Computed values

According to r²SCAN+D3(BJ), C8H5ClN4 in No. 2 has a calculated bandgap energy of 2.94 eV. At the HSE12s level, Sn2Au3Co3 in No. 6 (+1% [010] uniaxial strain) shows a calculated bandgap energy of 0.00 eV. According to LDA, Ir3AgNiRh in No. 38 has a calculated bandgap energy of 0.00 eV. According to HSE06, Hf6C3N in No. 5 has a calculated bandgap energy of 0.00 eV. At the LDA (VWN) level, boron monoselenide (BSe) in No. 166 shows a calculated bandgap energy of 1.79 eV. At the r²SCAN level, ZnRb2S2 in No. 72 shows a calculated bandgap energy of 3.12 eV. At the rev-vdW-DF2 level, silver gallium selenide (AgGaSe2) in No. 72 shows a calculated bandgap energy of 0.85 eV. When AgGaSe2 (I-42d) is measured, the band gap is 1.83 eV. At the HSE06 level, wurtzite zinc telluride in No. 186 shows a calculated bandgap energy of 2.42 eV. In the lab, ZnTe (P63mc) shows a band gap of 2.3 eV (nanostructure, micro-photoluminescence of single nanowires at room temperature). According to HSE06, Cu2YbLiP2 in No. 164 has a calculated bandgap energy of 0.00 eV. At the DD-r²SCANH level, antifluorite dimagnesium carbide ((001) in-plane biaxial strain of -2.25%) shows a calculated bandgap energy of 1.62 eV. At the HSE06 level, barium dititanate (BaTi2O5) in No. 62 ((100) in-plane biaxial strain of -0.75%) shows a calculated bandgap energy of 4.50 eV. Experiment gives unstrained BaTi2O5 (C2) a band gap of 3.4 eV (single crystal, optical absorption edge). At the HSEsol level, HgCdZn3SeTe4 in No. 6 (+1.5% [010] uniaxial strain) shows a calculated bandgap energy of 0.65 eV. At the HSE06 level, Ag4Sc4Te7Se in No. 160 shows a calculated bandgap energy of 1.12 eV. At the HSE06 level, Sr2Fe2BiPN in Cm shows a calculated bandgap energy of 0.00 eV. According to TASK, Al2Mo5C2N in No. 166 (at a pressure of 15 GPa) has a calculated bandgap energy of 0.00 eV. According to LDA, Rb2InBiI6 in Fm-3m has a calculated bandgap energy of 0.00 eV. According to r²SCAN+rVV10, ReVS4 in No. 8 (at a pressure of 4 GPa) has a calculated bandgap energy of 0.00 eV. At the PBEsol level, Ta3CrAl2C2 in P3m1 (+1% biaxial strain in the (0001) plane) shows a calculated bandgap energy of 0.00 eV. According to HSEsol, Pb4H6Cl10Si4 in No. 2 (at a pressure of 1.5 GPa) has a calculated bandgap energy of 2.90 eV. At the r²SCAN level, Ni2Ir2Ge3Si in No. 6 ((010) in-plane biaxial strain of +1.5%) shows a calculated bandgap energy of 0.00 eV. According to rVV10, C6H6S6 in No. 14 (+1.6% [010] uniaxial strain) has a calculated bandgap energy of 2.12 eV. At the r²SCAN level, rutile-type chromium dioxide (remark: not the ground state) shows a calculated bandgap energy of 0.00 eV. At the HSEsol level, SnTiBa2O6 in No. 225 shows a calculated bandgap energy of 4.41 eV. According to vdW-DF3-opt2, In8Co in No. 189 has a calculated bandgap energy of 0.00 eV. At the HSE06 level, Sr4Hf3O10 in I4/mmm (at 5 GPa) shows a calculated bandgap energy of 5.29 eV. According to M06-HF, silver dicyanamide (AgC2N3) in No. 62 (at a pressure of 4 GPa) has a calculated bandgap energy of 10.27 eV. According to TPSS, Bi2Zn in No. 164 has a calculated bandgap energy of 0.00 eV. At the PBEsol+DMFT level, MnScGe in No. 129 shows a calculated bandgap energy of 0.00 eV. According to HSE06, AlGaIn5N7 in No. 160 (-0.5% [0001] uniaxial strain) has a calculated bandgap energy of 1.69 eV. At the PBEsol level, weberite-type Ag2Te2O7 ((001) in-plane biaxial strain of -0.75%) shows a calculated bandgap energy of 0.00 eV. According to PBEsol+DMFT, V2ZrS in No. 63 has a calculated bandgap energy of 0.00 eV. According to WC, GeSi13 in No. 8 (at a pressure of 1.5 GPa) has a calculated bandgap energy of 0.44 eV.